| Crystal | Symmetry | measured | Method | Remark | E_f [eV per atom] |
|---|---|---|---|---|---|
| monoclinic indium monoselenide | - | InSe (R3m): formation enthalpy -0.611 eV per atom (at 298 K) | PET-OMAD-S+D3(BJ) (machine-learned potential) | doubtful: it relaxed to a cell whose proportions differ from the given one's by over 8% | -0.46 |
| Hg1 N1 P1 Sn1 | P3m1 | - | GGA-PBE | - | 0.49 |
| Mg3 O4 Pb1 | I4mm | - | DFT-LDA | - | -2.20 |
| Ba3 Nb2 O12 Sc2 Sr1 | P4mm | - | revPBE | doubtful: it includes the strain energy of another functional's geometry | -3.05 |
| Al2 Cu1 S4 | R3m | - | PBE+D3(BJ) | - | -0.83 |
| Sc4In2O9 | Cm | - | r2SCAN meta-GGA | doubtful: it includes the strain energy of another functional's geometry | -3.10 |
| Cu1 P2 Sc1 | P4/nmm | - | MACE-MPA-0 (machine-learned potential) | - | -0.82 |
| β-GaAlO3 | - | - | PBEsol+D3(BJ) | doubtful: it includes the strain energy of another functional's geometry | -2.49 |